Calculated properties

formula & symmetry & case & method & remark & result & measured \\
\hline
octalithium plumbate & R-3 & - & WC & - & theoretical minimum vertical band gap 2.700 eV & - \\
Cu3Ni2 & C2/m & - & DFT (PBEsol) & doubtful: the average over energy may be far from the value at the Fermi level itself, and can even change the other way & DOS near EF (about ±0.2 eV) 0.770 states/eV per atom & - \\
Al3Cu2 & P-3m1 & biaxially strained by -0.8% in the (0001) plane & DFT (r2SCAN) & without LO-TO splitting & ω_max(Γ) 360 cm⁻¹ & - \\
NbTiGe4 & Amm2 & in the TiNbSi4 lattice & DFT (r2SCAN) & - & DOS near EF (about ±0.2 eV) 0.461 states/eV per atom & - \\
gallium telluride & - & nanosheet & HSE06@PBE & - & VBM depth below vacuum 5.65 eV & - \\
CrCu2LiF7 & C2/c & - & PBE+U & - & unit cell dimension a 12.22 angstrom; cell parameter along the b axis 7.273 angstrom; unit cell dimension c 7.283 angstrom; lattice angle β of the conventional cell 122.1 ° & - \\
Sn2ScKO6 & Amm2 & - & MACE-MPA-0 (machine-learned potential) & - & atomic volume 13.9 Å³/atom & - \\
CuKH3 & I4/mcm & uniaxial [110] strain of +1.2% & PET-OMat-S+D3(BJ) (machine-learned potential) & - & elastic strain energy 0.131 meV per atom; uniaxial stress σ (positive in tension) 0.296 GPa & - \\
Ge2SiC & P3m1 & under 1.5 GPa & DFT-LDA & - & atomic volume 15.2 Å³/atom & - \\
gamma-germanium nitride & - & - & DFT (PBE) & - & νH 0.201; Vickers hardness HV from an empirical formula 23.87 GPa; longitudinal sound velocity vl (polycrystalline) 8.165 km s⁻¹; shear sound speed (polycrystalline) 4.995 km s⁻¹; Debye characteristic temperature from elastic data 755.7 K & Vickers hardness = 25 GPa (load 5 N) \\
CsCl-type ruthenium aluminide & - & - & MACE-MPA-0 (machine-learned potential) & without LO-TO splitting & ω_max(Γ) 287 cm⁻¹ & - \\
Mo2TiSi2C5 & R3m & - & MS2 & - & atomic volume 11.8 Å³/atom & - \\
trigonal selenium & P3221 & uniaxial [11-20] strain of -2.25% & HSE06@PBE & - & theoretical band gap 1.44 eV & unstrained Se (hexagonal, P3121): band gap = 1.74 eV (300 K, direct) \\
Mg3Zn5S4Se4 & Pm & -0.75% uniaxial strain along [010] & HSE06@PBE & - & theoretical band gap 2.91 eV & - \\
BiSbS3 & C2 & biaxially strained by +2.4% in the (100) plane & hybrid DFT (HSE06) & - & theoretical band gap 1.93 eV & - \\
WZrS4 & C2 & - & DFT (PBEsol) & doubtful: it includes the strain energy of another functional's geometry & ΔHf -0.69 eV atom⁻¹ & - \\